## ordered In0.5Al0.5As0.5P0.5 [P3m1, no. 156], Sn substituting for As (SnAs), 1 in 9
mBJ results
largest spin moment on one atom: 0.232 μB

## CrFeBr6 [R3], sheet, 1 layer
rev-vdW-DF2 results
remark: not the ground state
largest spin moment on one atom: 3.743 μB

## CrOCl, 2D sheet
DFT-LDA results
largest spin moment on one atom: 3.043 μB

## MnO2 [P42nm]
RPBE+U results
largest spin moment on one atom: 2.929 μB
expt.: MnO2 (P42/mnm): ordered moment 2.34 μB (for Mn)

## MnP2SnSe4S2, sheet
HSE06 hybrid DFT results
largest spin moment on one atom: 4.373 μB

## HfNi5 [F-43m]
BLYP results
largest spin moment on one atom: 0.034 μB

## ordered PbBiFeZr0.5Ti0.5O6 [C2, no. 5]
HSEsol results
remark: not the ground state
largest spin moment on one atom: 4.134 μB

## hexagonal GdCl3 (0001) surface, 8.1 Å film
DFT-LDA results
largest spin moment on one atom: 7.088 μB

## β-RuP4 [P-1], neutral P vacancy (site 2 of 6), 30-atom cell
r2SCAN meta-GGA results
largest spin moment on one atom: 0.135 μB

## CoPtAuCu (110) surface [Pmm2, no. 25], 6.7 Å film
DFT (PBE) results
largest spin moment on one atom: 2.027 μB

## ordered Sn0.5Si0.5O2 [Cmmm, no. 65], N substituting for O (NO) (4-fold site), 6.25% N
r2SCAN meta-GGA results
remark: doubtful
largest spin moment on one atom: 0.629 μB

## MgNiO2 (11-20) surface [R-3m, no. 166], 9.0 Å film
DFT (PBE) results
largest spin moment on one atom: 1.548 μB

## TaMo3S5Se3 [P3m1, no. 156], In substituting for Mo (InMo) (next to 6 S), 11.1% In
rev-vdW-DF2 results
remark: doubtful
largest spin moment on one atom: 0.051 μB

## CaCN2 [R-3m, no. 166], neutral C antisite on the N site (CN), 32-atom cell
DFT (PBE) results
largest spin moment on one atom: 0.262 μB

## ordered GaSe0.5S0.5, neutral Ga antisite on the Se site (GaSe) in a sheet, 32-atom cell
HSE06 hybrid DFT results
largest spin moment on one atom: 0.184 μB

## CrF3 [R-3c]
r2SCAN meta-GGA results
largest spin moment on one atom: 2.858 μB
expt.: ordered moment 3 μB (rhombohedral VF3 type, for Cr, neutron diffraction)

## TiO2 [Pnma, no. 62], N substituting for O (NO) (2-fold site), 12.5% N
DFT (PBEsol) results
remark: doubtful
largest spin moment on one atom: 0.526 μB

## NiClI [R3m], sheet, 3 layers
PBE+D3(BJ) results
largest spin moment on one atom: 1.355 μB

## hexagonal Gd2O3 [P-3m1], (0001) surface, 17.5 Å film
HSE06+D3(BJ) results
largest spin moment on one atom: 6.847 μB

## double perovskite Ba2ZnMoO6, N substituting for O (NO), 1 in 24
PBE+U results
largest spin moment on one atom: 0.251 μB

## GeCrTe3 [R-3, no. 148]
DFT-LDA results
largest spin moment on one atom: 3.409 μB
expt.: ordered moment 3 μB (layered van der Waals crystal, ferromagnetic, single crystal, for Cr, 10 K, magnetization)

## MnP2GeSe6 [C2, no. 5], 2D sheet, 2 layers
DFT (PBE) results
largest spin moment on one atom: 4.095 μB

## NaMnAs [P4/nmm, no. 129]
DFT-LDA results
largest spin moment on one atom: 3.743 μB
expt.: ordered moment 4 μB (tetragonal Cu2Sb-type, powder, for Mn, neutron diffraction)

## MnCr2S4 [Fd-3m, no. 227]
DFT (PBE) results
largest spin moment on one atom: 4.192 μB
expt.: ordered moment 4.7 μB (for Mn, at 4.2 K, by neutron diffraction)